Within r2SCAN+SOC, CaLiGa₃ in No. 119 (keeping the CaZnGa₃ lattice) is found to have a density of states within about 0.2 eV of the Fermi level of 0.323 states/eV per atom.
Cs₂H₂Te in No. 15 ((010) in-plane biaxial strain of +2%) was studied in r2SCAN, where its volume equals 36 Å³/atom.
Cu5PO4Te in P4/nmm was studied in PBEsol, where its lowest optical phonon at the zone centre (negative if imaginary) equals -54.57 cm⁻¹.
MgAgP in No. 129 was studied in r2SCAN, where its bulk modulus equals 85 GPa.
ZnN₆ in No. 5 (at a pressure of 6 GPa) was studied in LDA, where its mean electron effective mass equals 0.90 m_e.
Within MACE-MPA-0 (machine-learned potential), Ag₁₂Al₅In in No. 189 is found to have a volume of 17 Å³/atom.
MgCdZn₄O₆ in No. 143 ((0001) in-plane biaxial strain of -1.5%) was studied in PBEsol, where its energy relative to the unstrained cell equals 3.496 meV/atom and its mean in-plane stress, positive in tension equals -2.871 GPa.
Within PBEsol, Mg₂Ni in No. 140 (remark: without LO-TO splitting) is found to have a highest zone-center phonon frequency of 290 cm-1.
Within r2SCAN, NbMoCu₃Al₃ in No. 25 (+2.4% axial strain in the [001] direction) is found to have a longest distance from Al to its first shell of neighbours of 3.084 Å and a mean transverse strain of -0.767 %.
PtCoSi4 in R-3m was studied in WC, where its density of states within about 0.4 eV of the Fermi level equals 0.227 states/eV per atom.
Within PBEsol, Nb₆GeSb in No. 200 is found to have a formation energy of -0.3 eV/atom.
Within PBEsol, ordered Sn₀.₅Si₀.₅C in No. 25 is found to have a formation energy of 0.7 eV/atom.
Within HSE06, Nb₈Co₄SnSb₃ in No. 8 (keeping the Hf₈Co₄SnSb₃ lattice) is found to have a net magnetic moment of 0.5 μB/atom.
Within SevenNet-l3i5 (machine-learned potential), SrScNi2Ga2 in P-3m1 is found to have a lowest optical phonon at the zone centre (negative if imaginary) of 63.64 cm⁻¹.
Within r2SCAN, AuSnBi in No. 215 is found to have a volume of 27 Å³/atom.
Within HSE06+D3, C4H6I2N2Zn in Cmcm (at 4 GPa) is found to have a lattice constant a of 8.020 Å, a lattice constant b of 10.26 Å, a lattice constant c of 10.05 Å, a density of 3.224 g/cm³, a mean distance to the nearest neighbour of 1.350 Å and a shortest distance from N to its first shell of neighbours of 1.147 Å. In experiments on C4H6I2N2Zn (Cmcm), a = 8.705, b = 11.391, c = 10.512 Å (220 K, diffraction, on the paper's own axes).
Within r2SCAN, Cu₂NiSn in No. 123 (-4.5% axial strain in the [110] direction) is found to have a lowest optical phonon at the zone centre (negative if imaginary) of 117.1 cm⁻¹.
Within SOGGA, CoPd₂PtTe₆ in No. 148 (at a pressure of 2 GPa) is found to have a volume of 21 Å³/atom.
Within HSE06, ZrSnS4 in P-4m2 (-3% uniaxial strain along [001]) is found to have a mean transverse strain of 0.926 %.
C₅H₅NO₃S in No. 14 (at a pressure of 3 GPa) was studied in PBEsol+D3 (remark: doubtful), where its hole mass (harmonic mean over directions) equals 8.820 m_e.
NbIr in No. 51 was studied in LDA (remark: doubtful: it includes the strain energy of another functional's geometry), where its formation energy equals -0.5 eV/atom.
Within HSE06, Sr10N4SeS3 in P1 is found to have a volume of 25 Å³/atom.
HfTa₂S₂Se₄ in No. 156 (+4.5% biaxial strain parallel to (0001), zero out-of-plane strain) was studied in rev-vdW-DF2, where its density of states within about 0.2 eV of the Fermi level equals 0.706 states/eV per atom, its energy relative to the unstrained cell equals 52.55 meV/atom and its mean in-plane stress, positive in tension equals 7.683 GPa.
Within optPBE-vdW, AgBi₃As₂Te₂ in No. 115 is found to have a volume of 38 Å³/atom.
Ta in No. 229 (under +1.12% shear between [001] and [110]) was studied in PBEsol, where its density of states within about 0.2 eV of the Fermi level equals 1.335 states/eV per atom, its mean Fermi velocity equals 6.046 10⁵ m/s, its energy relative to the unstrained cell equals 0.603 meV/atom and its shear stress equals 0.891 GPa.
BaAg2SnSe3Te in P1 (-1% biaxial strain in the (001) plane) was studied in SevenNet-0 (machine-learned potential), where its energy relative to the unstrained cell equals 0.588 meV/atom and its mean in-plane stress, positive in tension equals -0.306 GPa.
BaCa₃Mg₄Sb₄H₄ in No. 107 was studied in mBJ, where its mean electron effective mass equals 0.38 m_e.
Within MACE-MPA-0 (machine-learned potential), Ni₆CuGe in No. 187 (+3% axial strain in the [11̄00] direction) is found to have an energy relative to the unstrained cell of 5.488 meV/atom and a uniaxial stress, positive in tension of 5.235 GPa.
K₂HfCu₂S₄ in No. 12 was studied in PET-OMat-S (machine-learned potential), where its volume equals 21 Å³/atom.
Within PBEsol, pyrochlore-type In₂Si₂O₇ (+2% biaxial strain parallel to (001), zero out-of-plane strain) (remark: doubtful: two programs disagree under PBEsol) is found to have an energy relative to the unstrained cell of 12.68 meV/atom.
Pd₂Cu₁₃ in No. 2 (+3% biaxial strain parallel to (001), zero out-of-plane strain) was studied in HISS, where its calculated band gap equals 0.0 eV.
Ag₂MnSeO₆ in No. 146 (spin spiral, turn angle 120°) was studied in BLYP, where its calculated band gap equals 0.0 eV.